anisotropic Eliashberg theory in r2SCAN run on titanium aluminum boride TiAlB₄ (P6/mmm) finished: anisotropic Eliashberg Tc (r2SCAN) = 0.0 K
r²SCAN run on chromium nitride CrN (P6̄m2), spin polarisation off finished: atomic volume = 8 Å³ per atom; vs experiment: CrN (Fm-3m): volume 8.92 Å³/atom (diffraction)
HSE run on Cu6HfTaTe7I (Cm) finished: calculated smallest valence-to-conduction band separation at the same k-point = 2.08 eV
r²SCAN run on rhodium boride Rh₂B (P4₂/mnm), (101) face (remark: perhaps lowered by a distortion) finished: γ_surf = 1.9 J/m^2
GGA-PBEsol run on NbN (R-3m), (01-18) surface finished: electron work function = 3.4 eV; vs experiment: NbN (phase not stated): work function 3.92 eV
r2SCAN's bands fitted to HSE06's (with spin-orbit coupling) run on Li₃GeSb₃Te₇ (R3), temperature: 600, bands: hse06, carriers: electrons, doping: 19 finished: bandgap of the input band structure (HSE06 with SOC) = 0.93 eV
r2SCAN+rVV10 run on Hg4ZnAs2I4 (I-4) finished: atomic volume = 34 Å³ per atom
GGA-PBEsol run on VB3 (R-3m) finished: Allen–Dynes logarithmic average frequency = 46.0 meV, defect-free London length λL = 66 nm, ξ_clean = 3856 nm, twice the first moment of the Eliashberg function α²F(ω) = 1097 meV²
r²SCAN run on barium calcium tantalum nitride BaCaTaN₃ (Cc) finished: total magnetic moment per atom = 0.0 μB per atom
TASK run on yttrium indium nitride Y₃InN₄ (I4/mmm) finished: calculated direct–fundamental bandgap difference (TASK) = 0.00 eV
a calculation of effective masses (r2SCAN on HSE06's structure, without spin-orbit coupling) run on weberite-type Ca₂Sb₂O₇ finished: electron density-of-states effective mass = 0.35 mₑ, valence-band DOS effective mass = 3.90 mₑ, mean hole effective mass mh* = 2.29 mₑ, minimum interband spacing to the next-higher band over near-edge electron states = 2.94 eV, electron effective mass in the lightest direction = 0.33 mₑ, maximum directional electron effective mass = 0.38 mₑ
r2SCAN+rVV10 run on ScSbS₃ (Pnma) finished: atomic volume = 27 Å³ per atom